## GaAlIn4P2As4 in Cm, +1.5% biaxial strain in the (001) plane
PBEsol results
remark: doubtful: the gap is so narrow that the bands may be crossed or inverted
theoretical smallest direct gap: 0.057 eV

## CuNiLaSi2 in I-4m2
HSE06 results
density of states within about 0.2 eV of the Fermi level: 0.324 states/eV per atom

## VTaGe2Si2 in C2/m
MACE-MPA-0 (machine-learned potential) results
energy of formation: -0.25 eV/atom

## TiTaNbC3 in P4mm
PBEsol results
phonon-limited resistivity at 300 K: 19.1 μΩ cm

## CdSnO3 in R3c
PET-OMat-S (machine-learned potential) results
bulk modulus: 145 GPa
measured: CdSnO3 (phase not stated): bulk modulus = 185 GPa

## InPd5P in P4/mmm
vdW-DF2 results
density of states within about 0.2 eV of the Fermi level: 0.200 states/eV per atom

## Pt6VTa in Cmmm
PBEsol results
volume: 14.9 Å³/atom

## CdCN2 in R-3m
PET-MAD-S 1.6 (machine-learned potential) results
volume: 13.2 Å³/atom
measured: volume = 13.10 Å³/atom (diffraction)

## YKS2 in P-3m1
r²SCAN results
energy of formation: -2.17 eV/atom

## TiTa4Mo in C2/m, -1.5% uniaxial strain along [100]
PET-OMat-S (machine-learned potential) results
lowest optical phonon at the zone centre (negative if imaginary): 99.46 cm⁻¹

## m-lanthanum niobate
MN12-SX results
theoretical band gap: 5.39 eV
measured: optical gap = 4.35 eV (from a fit that allows for excitons, at an unstated temperature, by diffuse reflectance, on a powder)

## PtZr3 in Pm-3n
HSE03 results
theoretical band gap: 0.00 eV